When HoFeO3 (Pnma) is measured, the ordered moment is 7.5 μB (for Ho, 1.25 K, neutron powder diffraction) and the saturation magnetisation is 0.0091 T (orthorhombically distorted perovskite). Calculations on orthorhombic holmium ferrite with r2SCAN+rVV10 (remark: 4f moments left out) yield a maximum local magnetic moment of 3.80 Bohr magnetons, a volume magnetization μ_0M of 0.00 T and an energy of the lowest non-ferromagnetic order relative to the ferromagnetic state of -286 meV per magnetic atom.

With r2SCAN, we obtain for Ba3FeNb2O9 in P-3m1 a maximum local magnetic moment of 3.54 Bohr magnetons, a volume magnetization μ_0M of 0.23 T and an energy of the lowest non-ferromagnetic order relative to the ferromagnetic state of 7 meV per magnetic atom.

With r2SCAN+U, we obtain for Cs2MnF4 in I4/mmm a maximum local magnetic moment of 4.23 Bohr magnetons, a volume magnetization μ_0M of 0.00 T and an energy of the lowest non-ferromagnetic order relative to the ferromagnetic state of -17 meV per magnetic atom.

Calculations on Ti5Sb3N in #193 with r2SCAN (remark: the magnetic order is undecided) yield a maximum local magnetic moment of 0.13 Bohr magnetons, a volume magnetization μ_0M of 0.04 T, an absolute spin polarisation at the Fermi level of 28 % and an energy of the lowest non-ferromagnetic order relative to the ferromagnetic state of 2 meV per magnetic atom.